First-principles data

Task: estimate the GGA-PBE result for IrCuAl2 in P4/mmm.
Answer: volume 14 Å³/atom

In the lab, NaNO2 (Imm2) shows a volume of 13.92 Å³/atom (diffraction).
Q: What does r2SCAN meta-GGA give for NaNO2 in Imm2?
A: The volume is 13 Å³/atom.

Measurements on unstrained Mg (P63/mmc) find a volume of 23.79 Å³/atom (diffraction).
Task: estimate the MEAM (force field) result for hcp Mg (+3% biaxial strain parallel to (0001)).
Answer: volume 24 Å³/atom

In experiments on AlN (P63mc), the volume is 10.43 Å³/atom (diffraction).
Q: What does WC give for wurtzite AlN?
A: The volume is 11 Å³/atom.

As measured, SiO2 (P3121) has a volume of 12.56 Å³/atom (diffraction).
Q: What does non-SCC DFTB (tight binding) give for fluorite-type SiO2 in Fm-3m?
A: The volume is 7 Å³/atom.

In the lab, unstrained AuGa2 (Fm-3m) shows a volume of 18.57 Å³/atom (diffraction).
Q: What does GGA-PBEsol give for fluorite-type AuGa2 (+3% biaxial strain parallel to (001))?
A: The volume is 19 Å³/atom.

Measurements on TiO2 (I41/amd) find a volume of 12.01 Å³/atom (diffraction).
Q: What does GGA-PBE give for anatase TiO2?
A: The volume is 12 Å³/atom.

Task: estimate the GGA-PBE result for GaBAs2 in P-4m2 (-1% biaxial strain parallel to (001)).
Answer: volume 18 Å³/atom